Calculations on ordered Zn0.625Hg0.375S (space group P3m1, No. 156) (in the unit cell of Cd5Hg3S8) with GGA-PBEsol yield a softest optical mode frequency at q = 0 (negative if unstable) of 20.95 cm^-1.
With GGA-PBEsol, we obtain for Ag2CdSe4 (space group I41/a) (at 8 GPa) a volume per atom of 20 A^3/atom.
With r²SCAN, we obtain for Tl2MoCl6 (space group Fm-3m) a calculated VBM–CBM gap of 0.0 eV.
With r²SCAN, we obtain for Ca3NF3 (space group P21/m, No. 11) a calculated minimum direct energy gap of 2.629 eV.
With vdW-DF-C09, we obtain for IrSF (space group P3m1, No. 156) (P = 4 GPa) a softest optical mode frequency at q = 0 (negative if unstable) of 266.2 cm^-1.
Calculations on Nb4CuIn (space group I422) with r2SCAN-L yield a volume per atom of 18 A^3/atom.
Calculations on Ta4Zr2C3 (space group P31m, No. 157) (in the unit cell of Ta4Nb2C3) with r2SCAN+SOC yield a density of states N(E) averaged over approximately EF ± 0.2 eV of 0.633 states/eV per atom.
As measured, CrSe (P63/mmc) has a volume of 17.69 Å³/atom (diffraction). With r²SCAN, we obtain for CrSe (space group P63/mmc) (remark: not the ground state) a volume per atom of 19 A^3/atom.
With GAM, we obtain for Cu2HgSiS4 (space group I-42m) an average electron effective mass of 0.19 mₑ.
Calculations on CrIr5 (space group P-62m, No. 189) with TM yield a density of states N(E) averaged over approximately EF ± 0.2 eV of 0.815 states/eV per atom.
With PET-OMAD-S (machine-learned potential), we obtain for NaBaAs (space group P-6m2, No. 187) a volume per atom of 30 A^3/atom.
With r²SCAN, we obtain for CsRbH4As2 (space group Pm, No. 6) an average electron effective mass of 0.36 mₑ.
Calculations on In2Ga3AlNP5 (space group Cm, No. 8) with r²SCAN yield a volume per atom of 20 A^3/atom.
With GGA-PBEsol, we obtain for Li2PtSb (space group F-43m) a density of states N(E) averaged over approximately EF ± 0.2 eV of 0.300 states/eV per atom, a Fermi velocity averaged over the Fermi surface of 8.319 10⁵ m/s, a free-carrier plasma energy averaged over all directions of 6.124 eV and a ρ × λ (directional average) of 11.48 10⁻¹⁶ Ω m².
Calculations on Mo2O2BrCl7 (space group P1, No. 1) with r2SCAN+rVV10 yield an enthalpy of formation of -1.3 eV atom⁻¹.
With rVV10, we obtain for LaH2Br (space group R-3m, No. 166) (P = 1.5 GPa) (remark: without LO-TO splitting) an ω_max(Γ) of 1110 cm^-1.